Task: estimate the GGA-PBEsol result for Lu2RuNi3 (space group R-3m) (-3.6% biaxial strain in the (10-10) plane).
Answer: D(E) averaged from about 0.2 eV below to about 0.2 eV above EF 0.895 states/eV per atom, energy difference ΔE with respect to the unstrained lattice 31.79 meV per atom and mean in-plane stress σ∥ (positive = tensile) -10.27 GPa

Q: What does GGA-PBEsol give for hexagonal CaGePd (space group P6_3/mmc)?
A: The D(E) averaged from about 0.2 eV below to about 0.2 eV above EF is 0.517 states/eV per atom, the Drude plasma energy ħω_p averaged over directions is 5.438 eV, the ωp (basal plane) is 5.431 eV, the Drude ħω_p (c-axis component) is 5.450 eV, the orientation-averaged ρλ product is 11.80 10⁻¹⁶ Ω m² and the bulk resistivity × MFP, basal plane is 11.93 10⁻¹⁶ Ω m².

Task: estimate the HISS result for orthorhombic Si3Ti2V (space group Amm2) (under 4 GPa).
Answer: D(E) averaged from about 0.2 eV below to about 0.2 eV above EF 0.278 states/eV per atom

Q: What does optB88-vdW give for tetragonal AlAuRh2 (space group P4/mmm)?
A: The D(E) averaged from about 0.2 eV below to about 0.2 eV above EF is 0.949 states/eV per atom and the mean Fermi speed is 2.994 10⁵ m/s.

Task: estimate the GGA-PBEsol result for tetragonal CaLa2Li3 (space group P4/mmm).
Answer: D(E) averaged from about 0.2 eV below to about 0.2 eV above EF 1.267 states/eV per atom, G_Hill 12.33 GPa, Hill Young's modulus EH 30.95 GPa, single-crystal elastic constant C11 30.68 GPa, single-crystal elastic constant C12 15.90 GPa and single-crystal elastic constant C13 16.83 GPa

Q: What does HSE give for CsCl-type InRh ((110) in-plane biaxial strain of -1.6%)?
A: The D(E) averaged from about 0.2 eV below to about 0.2 eV above EF is 0.421 states/eV per atom, the mean Fermi speed is 5.234 10⁵ m/s, the energy difference ΔE with respect to the unstrained lattice is 7.617 meV per atom and the mean in-plane stress σ∥ (positive = tensile) is -4.660 GPa.

Task: estimate the GGA-PBEsol result for cubic PPd2 (space group Fm-3m) (lattice fixed to that of Cu2P).
Answer: D(E) averaged from about 0.2 eV below to about 0.2 eV above EF 0.599 states/eV per atom and mean Fermi speed 6.273 10⁵ m/s

Task: estimate the TPSS result for orthorhombic Ge2LuSc (space group Amm2).
Answer: D(E) averaged from about 0.2 eV below to about 0.2 eV above EF 0.447 states/eV per atom and mean Fermi speed 5.077 10⁵ m/s

Q: What does HSE06+D3(BJ) give for trigonal Hf2SeTe5Zr (space group P3m1) (under 6 GPa)?
A: The D(E) averaged from about 0.2 eV below to about 0.2 eV above EF is 0.220 states/eV per atom.

Task: estimate the r²SCAN+D3(BJ) result for trigonal MoNbS3Se (space group P3m1) ([11-20] axis strained uniaxially by -0.75%).
Answer: D(E) averaged from about 0.2 eV below to about 0.2 eV above EF 0.475 states/eV per atom, energy difference ΔE with respect to the unstrained lattice 0.572 meV per atom and uniaxial stress σ (positive in tension) -1.347 GPa

Task: estimate the r²SCAN result for tetragonal AlAsGa2Sb2 (space group I-4m2).
Answer: D(E) averaged from about 0.2 eV below to about 0.2 eV above EF 0.347 states/eV per atom

As measured, MnGe (P213) has an ordered moment of 1.81 μB (B20, for Mn, neutron powder diffraction).
Task: estimate the MS1 result for cubic manganese monogermanide (MnGe) (space group P2_13).
Answer: D(E) averaged from about 0.2 eV below to about 0.2 eV above EF 0.532 states/eV per atom, spin polarization around the Fermi energy -12.61 % and maximum site-projected spin moment 2.650 Bohr magnetons

Q: What does r²SCAN+rVV10 give for Sc2ZnGa (space group P4/mmm)?
A: The D(E) averaged from about 0.2 eV below to about 0.2 eV above EF is 0.603 states/eV per atom and the mean Fermi speed is 3.881 10⁵ m/s.

Q: What does GGA-PBEsol give for orthorhombic NbW (space group Cmmm) (under 10 GPa)?
A: The D(E) averaged from about 0.2 eV below to about 0.2 eV above EF is 0.551 states/eV per atom, the mean Fermi speed is 8.353 10⁵ m/s, the Drude plasma energy ħω_p averaged over directions is 8.521 eV and the orientation-averaged ρλ product is 6.450 10⁻¹⁶ Ω m².

Q: What does TM give for orthorhombic Mo4TaW (space group Cmmm) ((010) in-plane biaxial strain of -3%)?
A: The D(E) averaged from about 0.2 eV below to about 0.2 eV above EF is 0.463 states/eV per atom, the energy difference ΔE with respect to the unstrained lattice is 51.15 meV per atom and the mean in-plane stress σ∥ (positive = tensile) is -17.33 GPa.

Task: estimate the r²SCAN result for trigonal ordered Ba0.5Ca0.5 (space group P-3m1).
Answer: D(E) averaged from about 0.2 eV below to about 0.2 eV above EF 1.451 states/eV per atom, Drude plasma energy ħω_p averaged over directions 2.646 eV, ωp (basal plane) 2.777 eV, Drude ħω_p (c-axis component) 2.364 eV, orientation-averaged ρλ product 26.08 10⁻¹⁶ Ω m² and bulk resistivity × MFP, basal plane 24.32 10⁻¹⁶ Ω m²

Task: estimate the GGA-PBEsol result for hexagonal AlBTa2 (space group P6_3/mmc).
Answer: D(E) averaged from about 0.2 eV below to about 0.2 eV above EF 0.243 states/eV per atom, G_Hill 124.8 GPa, Hill Young's modulus EH 304.4 GPa, single-crystal elastic constant C11 337.9 GPa, single-crystal elastic constant C12 96.81 GPa and single-crystal elastic constant C13 116.9 GPa

Task: estimate the r²SCAN result for hexagonal NSbTi2 (space group P6_3/mmc).
Answer: D(E) averaged from about 0.2 eV below to about 0.2 eV above EF 0.481 states/eV per atom

Q: What does LDA (VWN)+SOC give for tetragonal AlMoNi2 (space group P4/mmm) (sheared by +3% between the [110] and [001] axes)?
A: The D(E) averaged from about 0.2 eV below to about 0.2 eV above EF is 0.773 states/eV per atom and the mean Fermi speed is 3.816 10⁵ m/s.

Q: What does AM05 give for Ru6GeSi2 (space group P-6)?
A: The D(E) averaged from about 0.2 eV below to about 0.2 eV above EF is 0.740 states/eV per atom.

Task: estimate the WC result for MgMoRh2 (space group P4/mmm).
Answer: D(E) averaged from about 0.2 eV below to about 0.2 eV above EF 0.706 states/eV per atom

Task: estimate the r²SCAN result for hexagonal CuLaSn (space group P6_3mc) (lattice fixed to that of LaAuSn).
Answer: D(E) averaged from about 0.2 eV below to about 0.2 eV above EF 0.179 states/eV per atom

Q: What does r²SCAN+SOC give for tetragonal ordered Mg3Ga0.5Al0.5 (space group P4/mmm) (remark: doubtful: the k-mesh, or the interpolation on it, may be too coarse)?
A: The D(E) averaged from about 0.2 eV below to about 0.2 eV above EF is 0.370 states/eV per atom.

Q: What does r²SCAN+rVV10 give for tetragonal Ag4AuNi (space group P4/mmm) (lattice fixed to that of Rh4NiAu)?
A: The D(E) averaged from about 0.2 eV below to about 0.2 eV above EF is 0.358 states/eV per atom.